First-principles data

wurtzite GaN [P63mc], on the lattice of AlN
functional: DFT-PBE
C33: 450.2 GPa
C44: 90.80 GPa
isotropic Poisson ratio (VRH): 0.322
longitudinal wave speed cL in a polycrystal: 7.818 km s⁻¹
shear sound speed (polycrystalline): 4.003 km s⁻¹
θD from elastic constants: 607.1 K
measured: unstrained GaN (P63mc): C44 105 GPa (298 K), Poisson's ratio 0.18 (single crystal, 298 K), transverse speed of sound 4.44 km/s (from the single-crystal elastic constants); unstrained GaN (wurtzite, P63mc): C33 398 GPa (single crystal, bulk), longitudinal speed of sound 8 km/s, Debye temperature 600 K

ZrTi3Si2Ge2 [No. 25], at 8 gigapascals
functional: DFT-r2SCAN
computed energy gap: 0.0 eV

GaScO3 [No. 148]
functional: DFT-PBE
formation energy from the elements: -2.6 eV/atom

NbMoSe2Te2 [No. 187], +1% equibiaxial strain in (0001)
functional: rev-vdW-DF2
(0001) out-of-plane strain: -0.470 %

Hf2ZrMoN4 [No. 99]
functional: DFT-PBEsol
mean density of states in a window of roughly ±0.2 eV centred on EF: 0.455 states/eV per atom

AuAg7InSb [No. 6]
functional: vdW-DF-C09
remark: doubtful
mean density of states in a window of roughly ±0.2 eV centred on EF: 0.292 states/eV per atom

AuVO2 [R-3m]
functional: PW91
remark: doubtful: it relaxed to a cell whose proportions differ from the given one's by over 8%
mean density of states in a window of roughly ±0.2 eV centred on EF: 0.416 states/eV per atom
⟨vF⟩: 3.105 10⁵ m/s
spin polarisation near the Fermi level: 80.91 %
maximum local spin moment: 1.038 μ_B

GeScSbSe2Te2 [No. 119], uniaxial [001] strain of +2.4%
functional: SevenNet-0 (machine-learned potential)
strain energy Es: 3.777 meV per atom
uniaxial normal stress (compression negative): 1.680 GPa

Na2SnCl6 [No. 225]
functional: HSE06@PBE
computed energy gap: 3.7 eV

B3P2As [No. 8]
functional: GFN1-xTB (tight binding)
θD from elastic constants: 845.1 K

GaP [P63/mmc], at 1.5 GPa
functional: rev-vdW-DF2
volume per atom: 23 Å³ per atom
measured: GaP (F-43m) at ambient pressure: volume 20.24 Å³/atom (diffraction)

Ga3P2As [No. 20]
functional: MACE-MPA-0 (machine-learned potential)
formation energy from the elements: -0.4 eV/atom

NbMoCo2 [No. 65]
functional: PET-OMat-S (machine-learned potential)
remark: without LO-TO splitting
highest phonon wavenumber at q = 0 (without LO–TO splitting): 262 cm-1

CrSb [No. 194], hexagonal wurtzite as starting point
functional: DFT-r2SCAN
computed energy gap: 0.0 eV

Pb3SSe2 [No. 71]
functional: PBE0
computed energy gap: 1.3 eV

LiAgCo2O4 [No. 194]
functional: PBE+U
total magnetic moment per atom: 0.0 μB per atom

LiBiV4O12 [No. 2]
functional: LAK
volume per atom: 12 Å³ per atom

HfSSe, two-dimensional (2D) nanosheet, in-plane εxx = εyy = +1.5%
functional: DFT-PBE
remark: without LO-TO splitting
highest phonon wavenumber at q = 0 (without LO–TO splitting): 293 cm-1

Nb4AsP3 [No. 5], uniaxial [010] strain of +3%, laterally clamped
functional: BLYP
remark: doubtful
mean density of states in a window of roughly ±0.2 eV centred on EF: 0.185 states/eV per atom

Ga3Al5N8 [No. 156], P3m1 ordering, 12% unlike pairs
functional: DFT (LDA)
computed smallest valence-to-conduction band gap at the same k-point: 2.843 eV

Pb2RuNbO6 [No. 123]
functional: SevenNet-0 (machine-learned potential)
frequency of the lowest Γ-point optical mode (negative values denote imaginary frequencies): -118.2 cm-1

MnCoPt3Ni3 [No. 25]
functional: DFT-PBE
cell parameter a: 3.778 Å
b: 3.791 Å
c-axis lattice parameter: 7.370 Å
crystallographic density Dx: 13.77 g/cm^3
nearest-neighbor distance averaged over all atoms: 2.608 Å

CsB2C6 [No. 38], uniaxial [010] strain of +1.6%
functional: DFT-PBE
volume per atom: 16 Å³ per atom

Sc2InN3 [No. 164], -2% equibiaxial strain in (10-10)
functional: r2SCAN+D3(BJ)
mh* (harmonic average over directions): 0.421 mₑ

CuAl3 [No. 123]
functional: SCAN
mean density of states in a window of roughly ±0.2 eV centred on EF: 0.323 states/eV per atom
⟨vF⟩: 10.22 10⁵ m/s

Sn2GeSi [No. 156], at 4.5 gigapascals
functional: MACE-MPA-0 (machine-learned potential)
volume per atom: 26 Å³ per atom

TiMo [No. 221]
functional: MS2
mean density of states in a window of roughly ±0.2 eV centred on EF: 1.790 states/eV per atom
⟨vF⟩: 4.051 10⁵ m/s

CrNbN2 [No. 123], uniaxial [001] strain of +0.8%
functional: DFT-PBE
computed energy gap: 0.0 eV

GeSb2STe3, two-dimensional (2D) nanosheet
functional: DFT-PBE
remark: doubtful
CBM depth below vacuum: 4.1 eV

RbAlSiO4 [P63], on the lattice of KAlSiO4
functional: DFT-PBE
nearest-neighbor distance averaged over all atoms: 1.847 Å
average distance from the Rb site to its 9 nearest neighbors: 3.024 Å

Si2GeSn [No. 6], biaxially strained by +4.5% in the (010) plane, cell otherwise fixed
functional: DFT-r2SCAN
strain energy Es: 48.62 meV per atom
mean in-plane stress (negative in compression): 6.410 GPa

TiTaC2 [R-3m]
functional: DFT-PBEsol
frequency of the lowest Γ-point optical mode (negative values denote imaginary frequencies): 192.5 cm-1